Computed values

r2SCAN gives Ba$_{3}$Se$_{2}$Te [P$\bar{3}$m1] a calculated band gap of 2.06 eV.
r2SCAN+D3(BJ)-ATM gives LaPdZn$_{2}$ intermetallic [R3m] a calculated band gap of 0.00 eV.
TASK predicts that B$_{7}$P$_{2}$As$_{3}$Sb$_{2}$ [R3m] (+1.2% biaxial strain parallel to (11$\bar{2}$0)) has a calculated band gap of 0.52 eV.
HSE06 predicts that YScGa intermetallic [P4/nmm] has a calculated band gap of 0.00 eV.
PBEsol gives ordered HfSn$_{0.5}$Ge$_{0.5}$O$_{4}$ [Cmm2] a calculated band gap of 2.47 eV.
When Mo3Si (Pm-3n) is measured, the band gap is 0 eV (a metal, no gap). HSE12s+SOC gives A15 Mo3Si [Pm-3n] a calculated band gap of 0.00 eV.
HSE06+D3(BJ) predicts that the niobium vanadium oxide Nb$_{3}$VO$_{10}$ [Pm] has a calculated band gap of 3.28 eV.
LDA predicts that the calcium copper germanide CaCuGe [P$\bar{6}$m2] (constrained to the SrCuGe lattice) has a calculated band gap of 0.00 eV.
r2SCAN predicts that Ca2Zn3O5 [R-3m] has a calculated band gap of 2.74 eV.
Experimentally, MgGeO3 (Pbca) has an optical gap of 5.68 eV (polycrystal, 295 K, diffuse reflectance). DSH predicts that post-perovskite MgGeO3 [Cmcm] has a calculated band gap of 6.06 eV.
PBEsol gives Ga$_{5}$N$_{2}$As$_{2}$Sb [R3m] (-1% biaxial strain parallel to (0001)) a calculated band gap of 0.00 eV.
SCAN+rVV10 predicts that RbKBaSrI6 [R3] has a calculated band gap of 4.56 eV.
DD-RSH-CAM predicts that Na$_{2}$KAsO$_{4}$ [I$\bar{4}$2m] has a calculated band gap of 8.23 eV.
PBEsol gives BaMgAg2Te2F2 [P4mm] a calculated band gap of 0.22 eV.
RS-DDH predicts that HfZn$_{2}$SiO$_{6}$ [R3] has a calculated band gap of 6.03 eV.
Experiment gives unstrained Cu (Fm-3m) a band gap of 0 eV (a metal, no gap). HISS gives Cu [Fm-3m] (-1% uniaxial strain along [110]) a calculated band gap of 0.00 eV.
HSE06 gives the rubidium gold bromide Rb$_{2}$AuBr [R3m] a calculated band gap of 3.12 eV.
r2SCAN+rVV10 predicts that Zr$_{2}$AgAl$_{2}$ intermetallic [P4/mbm] has a calculated band gap of 0.00 eV.
LDA predicts that ZrGeO4 [I41/a] (+4.5% biaxial strain in the (001) plane) has a calculated band gap of 3.21 eV.
HSE06 gives YGe$_{2}$TaO$_{8}$ [I$\bar{4}$m2] a calculated band gap of 5.33 eV.
r2SCAN+D3(BJ) predicts that the scandium vanadium boride ScV$_{3}$B$_{8}$ [P6/mmm] has a calculated band gap of 0.00 eV.
In experiments on NiB (Cmcm), the band gap is 0 eV (metallic, no gap). r2SCAN predicts that nickel monoboride [I4$_{1}$/amd] has a calculated band gap of 0.00 eV.
In the lab, unstrained PbHfO3 (perovskite, Pbam) shows a band gap of 3.4 eV (optical measurement). N12-SX predicts that lead hafnate [R3m] (ε$_{biax}$ = -2.25% in the (0001) plane, all other strains zero) has a calculated band gap of 4.25 eV.
MS-PBEl predicts that TiNi$_{2}$Al$_{3}$ intermetallic [P4/mmm] has a calculated band gap of 0.00 eV.
HSEsol gives Li2CuVS3Se [Cm] a calculated band gap of 2.27 eV.
r2SCAN predicts that Cu4AgAl5 [P4/mmm] has a calculated band gap of 0.00 eV.
Measurements on unstrained ZrS2 (phase not stated) find a band gap of 1.7 eV (bulk). HISS predicts that ZrS2 [P63mc] (+2% uniaxial strain along [11-20]) has a calculated band gap of 2.29 eV.
HSE06 gives Ge$_{3}$Sc$_{2}$SeTe$_{5}$ [R3m] a calculated band gap of 0.00 eV.
DD-r2SCANH predicts that BaGeAs$_{2}$O$_{8}$ [C2/m] (-0.5% biaxial strain parallel to (001)) has a calculated band gap of 7.10 eV.
Experiment gives AlPO4 (phase not stated) an optical gap of 8.1 eV. HSE12 predicts that aluminum phosphate [Cmmm] has a calculated band gap of 5.90 eV.
HSE12 predicts that Sc$_{2}$PN [P4/mmm] (under 1.5 GPa pressure) has a calculated band gap of 0.00 eV.
HSE06 predicts that Al$_{2}$Se$_{2}$Te [I4$_{1}$md] (-1.5% uniaxial strain parallel to [100]) has a calculated band gap of 3.30 eV.